Task: estimate the AM05 result for BaIn2O4 in No. 14.
Answer: unit-cell parameter a 10.425 Å, length of lattice vector b 5.842 Å, lattice parameter c 14.452 Å and lattice angle β 110.04 °

Q: What does vdW-DF2 give for B33 ZrNi in No. 63?
A: The sound velocity, longitudinal is 4.91 km s⁻¹, the shear wave velocity is 2.17 km s⁻¹ and the Θ_D is 275 K.
Measurements on it find a Debye temperature of 270 K (CrB type).

Task: estimate the MS2 result for wurtzite CdS in P63mc.
Answer: volume 25.2 Å^3/atom
In the lab, it shows a volume of 25.12 Å³/atom (diffraction).

Q: What does revTPSS give for Mn5Si3-type pentatitanium trisilicide?
A: The K_0 is 151 GPa.
When Ti5Si3 (P63/mcm) is measured, the bulk modulus is 140 GPa (single crystal, Hill average of elastic constants measured by resonance).

Task: estimate the r2SCANh result for Pb3Bi(PO4)3 in No. 9.
Answer: heat of formation -2.08 eV per atom

Q: What does RPBE give for hexagonal close-packed rhenium?
A: The second-order elastic constant C33 is 649 GPa, the second-order elastic constant C44 is 150 GPa and the second-order elastic constant C66 is 167 GPa.
When it is measured, the C33 is 717 GPa (hexagonal, single crystal, 293 K, ultrasonic), the C44 is 162.5 GPa (single crystal, 298 K, adiabatic) and the C66 is 171.4 GPa (hexagonal, single crystal, 298 K).

Q: What does SCAN give for Ag2In2GeSe6 in Cc?
A: The volume is 26.6 Å^3/atom.
As measured, it has a volume of 25.76 Å³/atom (diffraction).

Q: What does DFT-HSE06 give for zincochromite (zinc chromite) (using the r2SCAN+U-optimized structure)?
A: The calculated minimum direct band gap is 4.59 eV.

Q: What does G0W0@r2SCAN give for SrSeO4 in P21/c (on the r2SCAN structure)?
A: The calculated band gap E_g is 7.39 eV.

Q: What does DFT (LDA) give for Ca2AlTaO6 in No. 14?
A: The unit-cell parameter a is 5.287 Å, the length of lattice vector b is 5.371 Å, the lattice parameter c is 9.174 Å and the lattice angle β is 125.00 °.

Task: estimate the DFT-r2SCAN result for BaZnP2O7 (barium zinc pyrophosphate) in No. 2.
Answer: heat of formation -2.62 eV per atom

Q: What does BEEF-vdW give for lillianite (Pb3Bi2S6)?
A: The unit-cell parameter a is 4.161 Å, the length of lattice vector b is 13.743 Å and the lattice parameter c is 21.040 Å.
Experiment gives it a = 4.09, b = 13.58, c = 20.51 Å (diffraction, on the paper's own axes).

Task: estimate the r2SCAN+D4 result for Ba3Tb2P4S16 in No. 60.
Answer: unit-cell parameter a 19.155 Å, length of lattice vector b 10.281 Å and lattice parameter c 12.646 Å
Experiment gives it a = 19.113, b = 10.261, c = 12.616 Å (293 K, diffraction, on the paper's own axes).

Q: What does r2SCAN with independent particles and HSE06's gap, where absorption reaches 1 per μm give for fluorite cadmium(II) fluoride in No. 225 (using the r²SCAN-relaxed structure) (remark: by direct transitions alone, 0.78 eV above the indirect gap)?
A: The calculated optical band gap is 5.98 eV.
Measurements on it find a band gap of 8.0 eV (approximate).

Task: estimate the vdW-DF3-opt2 result for YBCO (Ba2YCu3O7) (remark: without LO-TO splitting).
Answer: highest-frequency Γ mode without LO–TO splitting 576 1/cm

Q: What does r2SCANh give for HgIn2Te4 in No. 121?
A: The ε_s is 13.4.
As measured, it has a static permittivity of 9.64 (defect stannite, single crystal, along c, 300 K, infrared reflectivity).